| Compound | Space group | Case | Theory | Remark | Result | observed |
|---|---|---|---|---|---|---|
| CsRbSnF6 | P3m1 | - | GW (G0W0@PBE) | - | calculated band gap 9.4 eV | - |
| IrCo5 | Amm2 | at 6 GPa | r2SCAN+rVV10 | - | calculated band gap 0.0 eV | - |
| MoCoCu₂ | Amm2 | [100] axis strained uniaxially by +1% | PBE | - | magnetic moment per atom 0.1 μB per atom | - |
| ordered Mg₀.₅Zn₀.₅O | Cm | (010)-plane biaxial strain: +0.5% | PBEsol | doubtful | orientationally averaged effective hole mass (harmonic average) 0.887 m_0 | - |
| ZrS₂ | P3̄m1 | - | LDA (VWN) | - | calculated band gap 0.5 eV | band gap 1.68 eV (1T octahedral layered) |
| Gd₂CuO₄ | I4/mmm | (001)-plane biaxial strain: +3% | PBE | - | highest spin moment of any atom 6.771 μ_B; strain energy Es 26.04 meV/atom; avg. in-plane stress (+ = tension) 10.42 GPa | - |
| MoCo₂Ge | Fm3̄m | - | PET-OMat-S (machine-learned potential) | - | E_f 0.1 eV atom⁻¹ | - |
| BaSrZr₂O₆ | Pmm2 | - | SevenNet-0 (machine-learned potential) | - | Voigt–Reuss–Hill shear modulus 74.73 GPa; isotropic Young's modulus in the Voigt–Reuss–Hill (VRH) scheme 191.1 GPa; Poisson's ratio (Hill) 0.278; polycrystalline P-wave velocity 6.638 km s⁻¹; vt (polycrystal) 3.678 km s⁻¹; Debye temperature from elastic constants 493.2 K | - |